With r²SCAN, we obtain for Ta$_2$MoGa (space group Fm-3m) a calculated E$_{gap}$ of 0.00 eV.
With GGA-PBE, we obtain for a 2D slab of CoWS$_2$Br$_2$ a calculated E$_{gap}$ of 0.00 eV.
With GGA-PBE, we obtain for ferroelectric LiNbO3 (space group R3c) (started as R3c) a relative energy E$_{rel}$ (reference: R-3 structure) of -17.69 meV atom⁻¹.
Calculations on Sr$_3$ZrRuO$_7$ (space group I4mm) with r²SCAN yield a unit-cell edge length a of 4.041 Å, a unit-cell edge length c of 20.68 Å, a density of 5.576 g/cc, an average nearest-neighbor distance of 2.148 Å, a smallest first-neighbour distance of strontium of 2.404 Å and a maximum first-shell bond length around strontium of 2.928 Å.
Calculations on WMo$_7$N$_8$ (space group P2/m) (+0.5% biaxial strain parallel to (100)) with SevenNet-0 (machine-learned potential) yield a strain energy per atom of 0.917 meV atom⁻¹ and an average in-plane normal stress (+ tensile, − compressive) of 2.872 GPa.
With GGA-PBEsol, we obtain for Ca$_2$Cr$_2$O$_5$ (space group Pbam) (+2% biaxial strain parallel to (001)) (remark: not the ground state) a magnetic moment per atom of 0.66 μ_B/atom.
With GGA-PBEsol, we obtain for LuNbO4 (space group P-4m2) (at 5 GPa) (remark: doubtful) a calculated smallest direct gap of 2.158 eV.
With GGA-PBE, we obtain for InAlO$_3$ (space group R3m) an electron effective mass m* of 0.26 mₑ.
With MACE-MPA-0+D3(BJ) (machine-learned potential), we obtain for BaTi$_2$SnO$_6$ (space group P4/mmm) a volume per atom of 12.5 Å^3/atom.
Experimentally, InP (P63mc) has a band gap of 1.42 eV (nanostructure, 300 K, photoluminescence). With GGA-PBEsol, we obtain for wurtzite InP a calculated smallest direct gap of 0.415 eV.
Calculations on WNbS2Se2 (space group P3m1) (+1.6% biaxial strain in the (0001) plane) with PBE+D3(BJ) yield a unit-cell edge length a of 3.340 Å, a unit-cell edge length c of 12.29 Å, a density of 6.977 g/cc, an average nearest-neighbor distance of 2.490 Å, a smallest first-neighbour distance of tungsten of 2.438 Å and a maximum first-shell bond length around tungsten of 2.557 Å.
Calculations on CdMg$_4$O$_5$ (space group I-4m2) (-0.8% biaxial strain parallel to (001)) with DFT-LDA yield an electron effective mass m* of 0.34 mₑ.
Calculations on a sheet of Fe2AsI (+1% uniaxial strain in its plane, at right angles to a shortest lattice vector, other dimensions held) with rVV10 yield an electronic DOS in a window of about ±0.2 eV centered on the Fermi energy of 0.665 states/eV per atom, a spin polarization ratio near the Fermi energy of 1.06 % and a largest on-site spin moment of 2.450 Bohr magnetons.
Calculations on ZrHfO$_4$ (space group P-4m2) with GGA-PBE yield an enthalpy of formation of -3.42 eV/atom.
With DFT-LDA, we obtain for cubic WO$_3$ (under uniaxial strain of +0.8% in the [001] direction) (remark: without LO-TO splitting) a highest phonon wavenumber at q = 0 (without LO–TO splitting) of 603 cm^-1.
With PBEsol0, we obtain for ScAlGa2O6 (space group Cm) a calculated E$_{gap}$ of 5.49 eV.
Calculations on a sheet of FeI2 (+2% biaxial strain in its plane) with GGA-PBEsol (remark: not the ground state) yield a magnetic moment per atom of 1.33 μ_B/atom.
Calculations on Co (space group Im-3m) with DFT-LDA (remark: doubtful: the cell is unstable against strain in DFT) yield an elastic stiffness c11 of 209.9 GPa, an elastic stiffness c12 of 289.9 GPa and an elastic stiffness c44 of 166.4 GPa.
Experiment gives ZrN (Fm-3m) a volume of 11.99 Å³/atom (diffraction). Calculations on ZrN (space group P6$_3$/mmc) (P-3m1 starting geometry) with GGA-PBEsol yield a volume per atom of 11.8 Å^3/atom.
Calculations on Sn$_2$HfZrO$_6$ (space group P4/mmm) with HSE yield a calculated smallest direct gap of 2.693 eV.
Calculations on Rb$_2$P$_3$ (space group Fmmm) (same cell size and shape as Rb$_2$As$_3$) with GGA-PBE yield an average nearest-neighbor distance of 2.780 Å and an average nearest-neighbor distance at the 2-coordinate P site of 2.187 Å.
When InAs (P63mc) is measured, the highest zone-centre phonon is 217.2 cm⁻¹ (nanostructure, 78 K, Raman scattering). Calculations on WZ InAs with GFN1-xTB (tight binding) (remark: without LO-TO splitting) yield a highest phonon wavenumber at q = 0 (without LO–TO splitting) of 232 cm^-1.
With vdW-DF-cx, we obtain for Sc$_2$Al$_2$BN$_5$ (space group R3m) an orientationally averaged effective hole mass (harmonic average) of 5.573 mₑ.
With GGA-PBEsol, we obtain for AlNO$_4$ (space group P3$_2$21) an ε$_s$ of 7.9.
Calculations on Cd$_4$HgTe$_5$ (space group R3m) (-0.8% biaxial strain parallel to (0001)) with Stillinger-Weber (force field) yield a volume per atom of 33.6 Å^3/atom.
With WC, we obtain for NaCu$_3$O$_2$ (space group R-3m) a calculated E$_{gap}$ of 1.20 eV.
With GW (G₀W₀@PBE), we obtain for Rb$_4$Br$_3$Cl (space group Im-3m) a calculated E$_{gap}$ of 6.80 eV.
With MACE-MPA-0 (machine-learned potential), we obtain for Hf$_2$TiNb$_2$N$_5$ (space group Immm) a shear modulus (VRH average) of 100.1 GPa, a VRH-averaged elastic modulus E of 265.7 GPa, a polycrystalline Poisson's ratio ν (Hill average) of 0.327, an aggregate compressional wave velocity V$_P$ of 6.260 km s⁻¹, a transverse acoustic velocity v$_T$ in polycrystalline form of 3.172 km s⁻¹ and a Debye temperature derived from elastic moduli of 475.6 K.
Calculations on Ru$_2$CoNi (space group Pmmm) with GGA-PBEsol (remark: doubtful: it includes the strain energy of another functional's geometry) yield an enthalpy of formation of 0.18 eV/atom.
Calculations on CsTlCl$_3$ (space group Fm-3m) with GGA-PBEsol yield an orientationally averaged effective hole mass (harmonic average) of 0.568 mₑ.
Calculations on SnC (space group R3m) with GGA-PBE yield a calculated E$_{gap}$ of 0.69 eV.
With GGA-PBEsol, we obtain for HgZnS$_2$ (space group P3m1) (under uniaxial strain of -1.5% in the [11-20] direction) a strain energy per atom of 1.045 meV atom⁻¹ and a σ$_{uniaxial}$ (tensile > 0) of -0.898 GPa.